Within DFT (PBEsol), KNa2Bi in Pmmn is found to have a mean atomic volume of 34.4 Å^3/atom.
PtNi2CuAl4 in P4mm was studied in DFT (PBEsol), where its mean atomic volume equals 12.7 Å^3/atom.
SnS in P63/mmc was studied in DFT (PBEsol), where its mean atomic volume equals 23.7 Å^3/atom. Measurements on SnS (Pnma) find a volume of 24.54 Å³/atom (diffraction).
As4SO7 in P-1 (at p = 3 GPa) was studied in rev-vdW-DF2, where its mean atomic volume equals 14.3 Å^3/atom.
C7H9N in C2/c (at p = 3 GPa) was studied in PET-MAD-S 1.6+D3(BJ) (machine-learned potential), where its mean atomic volume equals 7.4 Å^3/atom. When C7H9N (C2/c) at ambient pressure is measured, the volume is 9.41 Å³/atom (150 K, diffraction).
Within PET-OMat-S (machine-learned potential), ScTi4Mg5 in P4/mmm is found to have a mean atomic volume of 20.0 Å^3/atom.
TaZn7 in Fm-3m (-1.5% uniaxial strain parallel to [111]) was studied in OFR2, where its mean atomic volume equals 14.5 Å^3/atom.
Within MACE-MPA-0 (machine-learned potential), t-lanthanum orthoniobate is found to have a mean atomic volume of 14.5 Å^3/atom. In the lab, LaNbO4 (C2/c) shows a volume of 13.85 Å³/atom (diffraction).
SrMoSe3 in Pm-3m was studied in AM05, where its mean atomic volume equals 24.4 Å^3/atom.
Sr6TeS4Se in C2/m was studied in DFT (PBEsol), where its mean atomic volume equals 28.7 Å^3/atom.
trifluoromethyl iodide in Cmc21 ((010)-plane biaxial strain: +1.5%) was studied in SevenNet-0+D3(BJ) (machine-learned potential), where its mean atomic volume equals 20.3 Å^3/atom.
Mo3Pt2Cu3 in R32 was studied in MS1, where its mean atomic volume equals 14.3 Å^3/atom.
Pb2SeS in P4/mmm ((001)-plane biaxial strain: +1.5%) was studied in DFT (PBEsol), where its mean atomic volume equals 27.8 Å^3/atom.
Within DFT (r2SCAN), LiOsCl6 in R-3 is found to have a mean atomic volume of 22.7 Å^3/atom.
Co2NiIn2 in R3m was studied in hybrid DFT (HSE06), where its mean atomic volume equals 15.5 Å^3/atom.
YNiS3 in Pnma ((001)-plane biaxial strain: -1%) was studied in DFT (PBEsol), where its mean atomic volume equals 16.9 Å^3/atom.